First-principles data

SrY2Te4 in P2/m by SevenNet-0 (machine-learned potential) => volume 37.5 Å³/atom
ordered LiMg0.5Zn0.5H3 in R3 by DFT-PBEsol => volume 8.7 Å³/atom
Zr5Pt3 in P-4m2 by r2SCAN-L => volume 19.3 Å³/atom
ZrCoSi in P4/nmm by SevenNet-0 (machine-learned potential) => volume 15.0 Å³/atom
MoCo3 in I4/mmm by DFT-PBEsol => volume 11.2 Å³/atom; vs experiment: MoCo3 (P63/mmc): volume 11.69 Å³/atom (diffraction)
Cu2Si in P4/nmm by DFT-PBEsol => volume 12.5 Å³/atom
CuAlCl4 in I-4 by rVV10 (remark: doubtful: it relaxed to a cell whose proportions differ from the given one's by over 8%) => volume 23.6 Å³/atom; vs experiment: CuAlCl4 (Pna21): volume 25.06 Å³/atom (293 K, diffraction)
Ta3Ru in Immm by DFT-PBEsol => volume 16.5 Å³/atom